Calculated properties

crystal & symmetry & system & experiment & method & remark & result \\
\hline
VTa$_2$NbO$_8$ & Cmm2, #35 & +1% biaxial strain in the (001) plane & - & SevenNet-0 (machine-learned potential) & - & cell volume per atom 12.2 Å3/atom \\
Ag & Fm-3m & - & volume = 16.87 Å³/atom (diffraction) & rSCAN & - & cell volume per atom 17.2 Å3/atom \\
In$_2$AlP$_2$As & P3m1, #156 & at 1.5 GPa & - & PET-OMat-S (machine-learned potential) & - & cell volume per atom 24.8 Å3/atom \\
ZnTiWO$_6$ & Cm, #8 & - & - & r2SCAN meta-GGA & - & calculated smallest direct gap 2.864 eV \\
AuAgSb$_3$ & C2, #5 & - & - & DFT (PBEsol) & - & enthalpy of formation 0.07 eV atom⁻¹ \\
AuInAsCl & P3m1, #156 & - & - & PBE+rVV10L & - & calculated band-gap energy 0.00 eV \\
Al$_4$P$_2$AsSb & Cm, #8 & +3% uniaxial strain along [010] & - & PBE0@PBE & - & calculated band-gap energy 2.07 eV \\
SrCdF$_4$ & P4/mmm, #123 & - & - & PET-MAD-S 1.6 (machine-learned potential) & - & cell volume per atom 14.5 Å3/atom \\
BiSbIBr$_5$ & - & two-dimensional structure, +0.75% biaxial strain in its plane & - & DFT (PBE) & - & total energy per atom referenced to zero strain 0.283 meV atom⁻¹; mean in-plane stress (σ$_{xx}$ + σ$_{yy}$)/2 (negative in compression) 0.124 N/m \\
TaW$_3$Mo$_2$N$_6$ & P3m1, #156 & -0.8% biaxial strain in the (0001) plane & - & DFT (PBEsol) & - & cell volume per atom 10.0 Å3/atom \\
SnTiSi$_2$O$_8$ & Cmmm, #65 & - & - & DFT (PBE) & - & frequency of the lowest Γ-point optical mode (negative values denote imaginary frequencies) 137.7 cm⁻¹ \\
Hf$_2$ZrNb$_3$N$_6$ & P3m1, #156 & - & - & AM05 & - & near-Fermi-level density of states (DOS, window half-width ≈ 0.4 eV) 0.374 states/eV per atom \\
Ag$_4$Cu$_5$Sn$_2$Sb & Cm, #8 & -4.5% biaxial strain in the (001) plane & - & DFT (PBEsol) & - & unit-cell parameter a 13.83 Å; lattice constant b 3.918 Å; unit-cell edge length c 7.968 Å; density ρ 9.799 g cm⁻³; mean nearest-neighbour distance 2.671 Å; d$_{min}$(Sb–first shell) 2.634 Å \\
ScTiN$_2$ & P4mm, #99 & - & - & LAK & - & near-Fermi-level density of states (DOS, window half-width ≈ 0.4 eV) 0.282 states/eV per atom \\
MnFeAs & P-62m & +3% biaxial strain in the (10-10) plane & unstrained MnFeAs (P-62m): volume = 13.38 Å³/atom (diffraction) & PET-OMat-S (machine-learned potential) & - & cell volume per atom 13.5 Å3/atom \\
Pb$_2$ZrSnO$_6$ & P4mm, #99 & -1.5% biaxial strain in the (100) plane & - & DFT (PBEsol) & - & conduction-band effective mass 0.33 m_0 \\
Cs$_2$SnBr$_3$I$_3$ & R3m, #160 & -1% biaxial strain in the (11-20) plane & unstrained Cs2SnBr3I3 (cubic, Fm-3m): band gap = 1.43 eV & DFT-LDA & - & calculated band-gap energy 0.42 eV \\
SnHfSi$_2$O$_8$ & Cmmm, #65 & on the lattice of SnGeSi2O8 & - & DFT (PBE) & without LO-TO splitting & top zone-centre optical mode 924 cm⁻¹ \\
CaMgCuS$_3$ & P$\bar{6}$, #174 & +3% uniaxial strain along [0001], other dimensions held & - & MACE-MPA-0 (machine-learned potential) & - & total energy per atom referenced to zero strain 5.501 meV atom⁻¹; stress along the uniaxial loading direction (positive for tension) 2.681 GPa \\
PdCo2 & P63/mmc & - & - & SevenNet-l3i5 (machine-learned potential) & - & enthalpy of formation 0.22 eV atom⁻¹ \\
Hg$_2$STe & P3m1, #156 & - & - & DFT (PBEsol) & - & frequency of the lowest Γ-point optical mode (negative values denote imaginary frequencies) 16.09 cm⁻¹ \\
Ba$_3$Cr$_2$O$_8$ & R$\bar{3}$m, #166 & - & - & r2SCAN meta-GGA & - & max. atomic spin moment m$_s$ 0.996 μ_B \\
Re$_2$S$_3$Se & P3m1, #156 & - & - & PBE+D3(BJ) & - & cell volume per atom 17.4 Å3/atom \\
CuGaAl & Fmmm & +1.5% biaxial strain in the (001) plane & - & DFT (PBEsol) & - & distance from Ga to its farthest first-shell neighbor 3.223 Å; strain perpendicular to the (001) plane -1.071 % \\